| Compound | Space group | Case | Functional | Remark | Result | measured |
|---|---|---|---|---|---|---|
| WO3 | Pm-3m | +0.8% biaxial strain in the (110) plane | LDA | doubtful | lowest zone-center optical phonon frequency (negative if imaginary) -345.2 cm-1 | - |
| monoclinic Ge4SSe2Te | Pm, #6 | - | HSE06@PBE | - | calculated E_g (direct) 0.893 eV | - |
| InScAl2O6 | P21/c | +1% biaxial strain in the (001) plane | PBE | - | maximum first-shell O–neighbour separation r_max 1.855 Å; lattice strain Δd/d_0 of the (001) planes -0.535 % | - |
| GdLiAl3 | I4mm | - | PBEsol | - | net magnetization 1.41 μB/atom | - |
| monoclinic NbSbO5 | Cc, #9 | (001) biaxial strain, ε = -0.8% | PBE | - | lattice constant a 12.98 Å; unit-cell parameter b 4.843 Å; cell length c 5.540 Å; theoretical density 5.769 g/cm³; mean NN distance 1.923 Å; shortest bond length from Sb to its first coordination sphere 1.946 Å | - |
| cubic AlB3P4 | P-43m, #215 | +1.5% [111] uniaxial strain | HSE06 | - | calculated band gap 1.53 eV | - |
| In4Ga2PAs5 | C2 | +0.75% biaxial strain in the (001) plane | PBE | - | volume 27.5 Å^3/atom | - |
| tetragonal CuSn2ZnO4 | P4mm, #99 | - | LDA | - | density of electronic states g(E) within roughly 0.2 eV on either side of the Fermi level 0.245 states/eV per atom | - |
| monoclinic Cd4SeTe3 | Cm, #8 | - | LDA | doubtful: it includes the strain energy of another functional's geometry | energy difference ΔE with respect to the Pm phase 0.34 meV/atom | - |
| MgLi2 | Fd-3m | -1% biaxial strain in the (001) plane | PBEsol | - | theoretical density 1.083 g/cm³; mean NN distance 2.888 Å; shortest bond length from Mg to its first coordination sphere 3.206 Å; maximum first-shell Mg–neighbour separation r_max 3.363 Å; lattice strain Δd/d_0 of the (001) planes 0.762 % | - |
| cubic vanadium(IV) oxide | Fm-3m, #225 | under an applied pressure of 6 GPa | optB88-vdW | - | density of electronic states g(E) within roughly 0.2 eV on either side of the Fermi level 0.655 states/eV per atom; average v_F 1.440 10⁵ m/s; spin polarisation near the Fermi level 100 %; largest local spin magnetic moment μ_spin 1.095 Bohr magnetons | - |
| rhombohedral TiSiC2 | R3m, #160 | - | PBE | - | hole conductivity effective mass (directional harmonic mean) 1.428 m_0 | - |
| orthorhombic HfZr2N3 | Cmcm, #63 | -3% (001) biaxial strain, out-of-plane dimension fixed | PBEsol | - | density of electronic states g(E) within roughly 0.4 eV on either side of the Fermi level 0.285 states/eV per atom; strain-induced change in total energy 52.25 meV/atom; mean in-plane stress σ_∥ (positive = tensile) -25.85 GPa | - |
| monoclinic GeHf2N4 | Pm, #6 | - | PET-OMat-S+D3(BJ) (machine-learned potential) | - | formation enthalpy -1.09 eV/atom | - |
| trigonal InGaSb2 | P3m1, #156 | (0001) biaxial strain, ε = -3% | PBE | - | strain-induced change in total energy 17.82 meV/atom; mean in-plane stress σ_∥ (positive = tensile) -2.978 GPa | - |
| monoclinic TaWSe4 | C2/m, #12 | (100) biaxial strain, ε = +1.5% | PBE+D3(BJ) | - | volume 21.1 Å^3/atom | - |
| CaMg2Bi2 | P-3m1 | +1% uniaxial strain along [1-100] | PET-OMat-S (machine-learned potential) | without LO-TO splitting | top zone-centre optical mode 223 cm-1 | - |
| monoclinic La2Ir2Ga3Sb3 | Cm, #8 | - | PBE | - | shortest bond length from Ir to its first coordination sphere 2.433 Å; maximum first-shell Ir–neighbour separation r_max 2.621 Å | - |
| Bi4SeTe5 | - | 2D sheet, uniaxial strain of +2.4% in the sheet plane, transverse to the shortest primitive vector | HSE06@PBE | - | calculated E_g (direct) 1.632 eV | - |
| cubic HfCo2 | Fd-3m, #227 | (001) biaxial strain, ε = -0.5% | PBEsol | - | theoretical density 12.66 g/cm³; mean NN distance 2.526 Å; shortest bond length from Co to its first coordination sphere 2.388 Å; maximum first-shell Co–neighbour separation r_max 2.399 Å; lattice strain Δd/d_0 of the (001) planes 0.442 % | - |
| trigonal CrNiSe2 | P-3m1, #164 | under an applied pressure of 5 GPa | PBEsol | - | volume 14.9 Å^3/atom | - |
| monoclinic PtNi3Ge2Si2 | Pm, #6 | - | SevenNet-0 (machine-learned potential) | - | volume 13.7 Å^3/atom | - |
| rhombohedral HfNb2VC4 | R3m, #160 | +1% (0001) biaxial strain, out-of-plane dimension fixed | rev-vdW-DF2 | - | density of electronic states g(E) within roughly 0.2 eV on either side of the Fermi level 0.431 states/eV per atom; strain-induced change in total energy 4.709 meV/atom; mean in-plane stress σ_∥ (positive = tensile) 6.554 GPa | - |
| LaTe2I2 | - | 2D sheet | r2SCAN+SOC | - | electron affinity χ 4.56 eV | - |
| orthorhombic dicopper telluride | Imm2, #44 | - | PBE | - | volume 21.5 Å^3/atom | - |
| orthorhombic HfPtSi2 | Pmc21, #26 | (010) biaxial strain, ε = -3.6% | TPSS | - | calculated band gap 0.00 eV | - |
| WAl4 | Cm | +1% biaxial strain in the (010) plane | PBEsol | doubtful | density of electronic states g(E) within roughly 0.4 eV on either side of the Fermi level 0.284 states/eV per atom | - |
| orthorhombic SnWS4 | Imma, #74 | - | MACE-MPA-0 (machine-learned potential) | - | formation enthalpy -0.41 eV/atom | - |
| monoclinic Ta2W3Ge5Si5 | Cm, #8 | - | PET-OMAD-S (machine-learned potential) | - | formation enthalpy -0.27 eV/atom | - |
| CsCl-type MgRh | - | - | r2SCAN | - | volume 14.7 Å^3/atom | volume 14.88 Å³/atom (diffraction) |
| HfGeO4 | P-421m | - | revTPSS | - | formation enthalpy -2.52 eV/atom | - |
| rhombohedral Bi2RuFeO6 | R3, #146 | - | SevenNet-l3i5 (machine-learned potential) | - | bulk elastic modulus 105 GPa | - |